Calculated properties

rock salt GeS [#225] / r2SCAN+rVV10 / volume: 19 Å³/atom [expt.: GeS (Pnma): volume = 20.48 Å³/atom (diffraction)]